First-principles data

Crystal	Symmetry	Case	lab value	Theory	Remark	Volume [Å³ per atom]
ordered MgS0.25Se0.5Te0.25	No. 25	-	-	HSE06 hybrid DFT	-	27.1
Rb2NaInI4	No. 10	-	-	PET-MAD-S 1.6 (machine-learned potential)	-	43.4
Pb2CdSnTe4	R3m	-	-	HISS	-	32.5
Sr2Bi2O7	Imma	-	-	HSE06 hybrid DFT	-	15.0
Th4N4Br3Cl	I4mm	-	-	DFT (PBEsol)	-	20.1
PbH2CdO2Cl2	No. 156	-	-	HSE06 hybrid DFT	-	17.0
Ac2YTl3Te6	C2/m	-	-	r2SCAN meta-GGA	-	38.8
ordered Hg0.5Zn0.5Te	No. 122	at a pressure of 4.5 GPa	-	PET-OMAD-S (machine-learned potential)	-	28.6
V3CrB2	No. 42	-	-	HSE06 hybrid DFT	-	9.9
TaMnRh2	P4/mmm	-	-	r2SCAN meta-GGA	doubtful: it relaxed to a cell whose proportions differ from the given one's by over 8%	14.7
Mo3AlGa2Sb3	Fmm2	-	-	DFT (PBEsol)	-	16.9
Ir3Ru	Pm-3m	-	-	HSE12s	-	13.7
Sr2PbO4	No. 55	-	volume 15.47 Å³/atom (diffraction)	MACE-MPA-0 (machine-learned potential)	-	16.1
InGa3P4	P3m1	-3.6% biaxial strain in the (10-10) plane	-	r²SCAN0	-	20.3
Ti2AgCu	No. 99	-	-	DFT (PBEsol)	-	15.1
Ti2PdRhZn2In2	No. 115	-	-	DFT-LDA	-	15.3
zincblende Sn0.5Ge0.5	-	under biaxial strain of -1.5% in the (110) plane	-	GFN1-xTB (tight binding)	-	27.9
MgHfN2	No. 166	-	-	PET-MAD-S 1.6 (machine-learned potential)	-	11.2
Hg2Zn4S5Se	R3m	-	-	PET-OMat-S (machine-learned potential)	-	22.9
WNi2	Immm	-	-	r2SCAN meta-GGA	-	12.1
MgLaNi2P2	No. 164	under biaxial strain of -0.5% in the (11-20) plane	-	MS0	-	15.7
CdSnBr6	No. 148	-	-	optB88-vdW	-	29.8
La5Ag	No. 123	-	-	PET-OMat-S (machine-learned potential)	-	33.8
ordered CsBa0.25Sr0.75Bi	No. 121	under biaxial strain of +1.6% in the (001) plane	-	HSE06 hybrid DFT	-	52.9
FePt2Ni2	No. 12	-	-	HISS	-	13.4
SrSbBiO6	No. 149	-	-	PBEsol+D4	-	15.0
LiTl4Br3I2	No. 12	-	-	rev-vdW-DF2	-	36.6
MoZn4	No. 229	-	-	r2SCAN meta-GGA	-	20.7
TiNb	No. 227	-	-	LAK	-	18.6
Ti4VC4	No. 87	-	-	DFT (PBEsol)	-	10.7
YAuCuIn	No. 44	-	-	HSE12s	-	19.8
ordered Cs0.5Rb0.5In0.5Ga0.5O2	No. 82	-	-	DFT-LDA	-	17.9